Computed values

compound & symmetry & system & measured & method & remark & result \\
\hline
atomic O on C$_2$H$_5$-precovered Ru(0001) (2.9 C$_2$H$_5$/nm²) & - & 1.02 nm² cell & - & rev-vdW-DF2 & the search may have missed a lower arrangement of the layer & shortest O–Ru bond length between adsorbate and surface 1.99 Å \\
(-111) facet of monoclinic HfO$_2$ hydroxylated to 2.3 terminal and 2.3 bridging OH sites per nm² & - & band of the bend of OH bonded to two Hf (mixed with the antisymmetric Hf-O stretch of O bonded to three Hf; the 3rd highest in wavenumber of 5 such; one mode per cell) at the reacting site after the step O-HfCl3* + H2O → O-HfCl2(OH)* + HCl (earlier: HfCl4 binds at O-H and loses Cl as HCl), 1.3 nm² cell & - & DFT (PBEsol) & not checked against measurements; the product may have lower forms & infrared band strength per cell for out-of-plane polarisation 0.0 km/mol \\
RuCp2 adsorbed on a free monolayer of WSe2 & - & coverage 0.66 per nm², intact & - & HSE06-D3//r2SCAN+rVV10 & not checked against measurements & E$_{ads}$ (negative for stable adsorption) -0.75 eV \\
single gas-phase pair of neutral As and Rb atoms & - & lowest electronic state found, positive if the Rb end is positive & - & scalar-relativistic r2SCAN & - & μ(R = 0.3 Å) 1.80 D; μ(R = 0.35 Å) 1.20 D; μ(R = 0.4 Å) -3.31 D; μ(R = 0.45 Å) 1.71 D; μ(R = 0.5 Å) 1.47 D; μ(R = 0.6 Å) 2.21 D \\
aqueous conversion of [Hg(C5H7O2)(H2O)]⁺ (linear, singlet, ligand bound by 1 C) to [Hg(C5H7O2)(H2O)3]⁺ (seesaw, singlet, ligand bound by 1 C) & - & balanced by liquid water; ligand, in any protonation state: acetylacetonate & - & r2SCAN-D4/SMD//B3LYP-D4 with no outer waters & not checked against measurements & standard ΔG at 25 °C -1.3 kJ mol⁻¹ \\
zinc-blende AsGa & No. 216 & ($\mathrm{V_{As}}$–$\mathrm{Si_{Ga}}$) defect complex, net spin 0 μB at charge +2 and 1 μB at charge +1, in a metastable form at charge +2 & - & HSE06 hybrid DFT & one charge is never the lowest (negative U); the pair isn't bound at some charges; such energies were too low in their lab check & E$_{em}$^vert (e⁻ capture, initial q = +2) 0.33 eV; vertical photoionisation energy for hole release from charge state +2 1.01 eV \\
gas-phase reaction LaHCl2 → LaCl2 + H & - & - & - & a collision-limit estimate on r2SCAN-D4//PBE0-D3(BJ) & not checked against measurements & log10 of the upper limit to the high-pressure-limit rate constant (s⁻¹) at 200 °C -15.2; log10 of the upper limit to the high-pressure-limit rate constant (s⁻¹) at 300 °C -9.8; log10 of the upper limit to the high-pressure-limit rate constant (s⁻¹) at 400 °C -6.0 \\
RhSi & No. 62 & bound O–vacancy pair, with the vacancy on the Si site,, O next to 2 Si and 1 Rh, including the vacancy's formation, O taken from O2 gas, removed Si referred to the pure element & - & r2SCAN+rVV10 on rescaled r2SCAN geometries & not checked against measurements & dissolution energy neglecting zero-point vibrations 1.56 eV; E$_{sol}$ incl. r2SCAN ZPE 1.58 eV \\
the gas-phase dissociative ionization e⁻ + ZnMe(tBu) → Zn(tBu) + CH3⁺ + 2 e⁻ & - & - & - & ωB97M-V//ωB97X-D3(BJ) & not checked against measurements & 0 K thermochemical threshold energy 12.73 eV \\
the reaction H2O* + O* → 2 OH* on Ni(111) & - & - & - & harmonic transition-state theory on RPBE//rev-vdW-DF2 & a lower minimum lies just before the saddle & log10 of the forward rate constant in s⁻¹ at 200 °C, per site at unit coverages 7.6; log10 of the forward rate constant in s⁻¹ at 300 °C, per site at unit coverages 8.3; log10 of the forward rate constant in s⁻¹ at 400 °C, per site at unit coverages 8.8 \\
a-SiO$_2$ with an OH site density of 4.1 sites/nm² & - & bis(ethylcyclopentadienyl)ruthenium adsorbed on a full inhibitor layer of benzotriazole (bound by benzotriazole + OH* → C6H4N3* + H2O; 2.1 per nm²), less one molecule per cell,, 1.45 nm² cell & - & transition-state theory on HSE06-D3(BJ)//r2SCAN+rVV10 & not checked against measurements; a better pose may have been missed; one patch of a glass that a learned potential made; the reference layer relaxed to a lower form; the slab has a lower form; with estimated vibrations & activation energy of non-dissociative desorption at 250 °C (Arrhenius) 0.82 eV; log10(k$_{des}$/s⁻¹) for molecular desorption at 150 °C 8.4; log10(k$_{des}$/s⁻¹) for molecular desorption at 250 °C 10.3; log10(k$_{des}$/s⁻¹) for molecular desorption at 350 °C 11.6 \\
HCHO* dissociation to CH$_2$* + O* at the (111) surface of platinum & - & - & - & rev-vdW-DF2 & not checked against measurements & ΔE of reaction with adsorbates at infinite separation 0.19 eV \\
acetic acid adsorbed on bare InP(110) & - & coverage 0.68 per nm², intact & - & r2SCAN+rVV10 & - & shortest bond from adsorbate O to surface In 2.26 Å; maximum change in C–O bond length upon adsorption -0.044 Å; maximum change in O–H bond length upon adsorption 0.030 Å; largest C-C bond length change upon adsorption -0.010 Å \\
Pt$_2$Si & No. 139 & (0 0 1) facet, outer planes as cut: Pt2/Si/Pt2/Si at depths of 0.0/1.5/3.0/4.5 Å, axes: 4.0 × 4.0 × 6.0 Å & Pt2Si (I4/mmm): work function = 5.17 eV (photoemission in ultrahigh vacuum) & optB88-vdW//rev-vdW-DF2 & not checked against measurements & workfunction 5.81 eV \\
AlMe adsorbed on hydroxylated α-Al2O3(0001), with 15.3 bridging OH per nm² & - & coverage 0.73 per nm², reacted: AlCH4 (with H from the surface, on O) & - & RPBE-D3//r2SCAN+rVV10 & not checked against measurements; other products may be lower & adsorption energy with surface reaction, referenced to the gas-phase molecule (exothermic negative) -3.41 eV \\
reaction Ta(Cp)* → Ta(cyclo[CCHCHCHCH])* + H* on Si-terminated TaSi2(10-12) & - & - & - & optB88-vdW//rev-vdW-DF2 & this method puts whole depositions too far uphill & ΔE of reaction with adsorbates at infinite separation 0.26 eV \\
Al solute at the Σ3 (112)[1-10] STGB in fcc Ir & - & substituting on the most open Ir site, one solute atom per 0.72 nm² & - & r2SCAN meta-GGA & this method missed its lab check & solute segregation energy, referenced to a substitutional site in bulk Ir (negative values favour segregation) 0.11 eV \\
interstitial H in amorphous In-Ga-Zn oxide (In:Ga:Zn = 3:1:2) & - & charge -1, with H bonded to Zn at 1.62 Å, In at 1.93 Å, and 2.66 Å from the nearest O & - & r2SCAN meta-GGA & a learned potential made the glass; this method's wavenumbers just missed their lab check & highest harmonic vibrational frequency of H 1593 1/cm; Bader charge on H -0.44 e \\
non-crystalline In-Ga oxide of metal composition In:Ga = 1:1 & - & O atom (neighbours Ga at 1.87 Å (which has 5 O), Ga at 1.89 Å (5 O), In at 2.07 Å (5 O); 3.64 Å from the defect) at an O vacancy (charge +2; the missing O was bonded to 3 In; nearest metals In at 1.9 Å, In at 2.3 Å, In at 2.4 Å, In at 3.1 Å and Ga at 3.2 Å), 1 eV broadening, energy scale calibrated to ZnO's measured peak & - & r2SCAN with half a core hole & such values missed their lab check; a learned potential made the glass & leading-edge position of the O K-edge XAS at σ$_{abs}$ = 0.25 Mb 532.06 eV; O K-edge XAS intensity-weighted average energy (IWAE, 528–548 eV) 539.36 eV; location of the 1st of 3 maxima in the O K-edge absorption cross-section 534.3 eV; energy of the 2nd of 3 maxima in the oxygen K-edge X-ray absorption spectrum 536.9 eV; O K-edge XANES peak position (peak 3 of 3) 541.1 eV \\
clean NiSi(010) (Pnma setting, b the shortest axis) & - & surface Si atom (bonded to 4 Ni and Si, and to C of the adsorbate; 0.2 Å above the adsorbate-free surface's top heavy atom) beside intact adsorbed acetone, coverage 0.89 per nm² & - & RPBE ΔSCF on r2SCAN+rVV10 geometries & its lab check passed, but had no case like this; the thin slab distorts; the surface is metastable, as it has a lower form & Si 2p3/2 binding energy (referenced to the Fermi level, calibrated to one measured line) 99.31 eV; Si 2p3/2 BE shift from the substrate signal -0.37 eV \\
a-InGaZnO$_4$ cooled at a rate of 270 × 10¹² K/s & - & O atom (of a hydroxyl; neighbours Ga at 1.89 Å (which has 4 O), Zn at 2.00 Å (4 O), In at 2.48 Å (6 O); H at 1.017 Å; 1.02 Å from the defect) at interstitial H (charge +1; as a hydroxyl; nearest metals Zn at 2.4 Å, In at 2.6 Å, Ga at 2.6 Å, In at 2.8 Å and In at 2.9 Å) & - & r2SCAN with half a core hole & such values missed their lab check; a learned potential made the glass & O K-edge XAS onset shift vs. the same atom in the defect-free structure 1.89 eV; E$_{centroid}$(with defect) − E$_{centroid}$(without defect) for the same atom's O K-edge absorption 1.91 eV \\
gaseous MoOCl(OEt)⁺ & - & doublet, cation of: chloro(ethoxo)oxomolybdenum & - & ωB97X-D3(BJ) & - & E$_{ZPE}$ 2.056 eV \\
a-TiO$_2$ with an OH site density of 4.1 sites/nm² & - & reaction MoCl5 → MoCl4* + Cl* at a full inhibitor layer of 3-hexyne (bound by hexyne + H* → C6H11*; 2.7 per nm²), less one molecule per cell,, 1.46 nm² cell & - & r2SCAN+rVV10 & not checked against measurements; an unconfirmed saddle; one patch of a glass that a learned potential made & E$_{TS}$ relative to the separated reactants -1.09 eV; E$_{TS}$ − E$_{IS}$, with the adsorbed state as initial state (IS) 0.36 eV; TS energy on the inhibited surface relative to that on the uninhibited surface, each at its best site 0.32 eV \\
aqueous cleavage of the Si-Si bond of SiH3-SiH3 (a cluster model of silicon) by F⁻ & - & 3 further explicit waters, etchant at 1 mol/L, associative path & - & LC-ωPBE-D3(BJ)/SMD//B3LYP-D4 & this method missed its lab check & complexation free energy at 25 °C (reactant complex minus separated reactants) 32.5 kJ mol⁻¹; ΔG‡(TS1) vs. separated reactants (Si–F formation, 25 °C) 64.7 kJ mol⁻¹; relative Gibbs energy of intermediate 1 (adduct, 25 °C, separated reactants = 0) 64.3 kJ mol⁻¹; Gibbs free energy of the second intermediate (bond cleaved, new group on the central atom) relative to the separated reactants at 25 °C 108.8 kJ mol⁻¹; G(Int3) − G(separated reactants) at 25 °C (Int3: bond cleaved, new group on the centre) 100.2 kJ mol⁻¹; G$_{rel}$ of the 4th TS (H transfer, 25 °C, zero at separated reactants) 104.5 kJ mol⁻¹ \\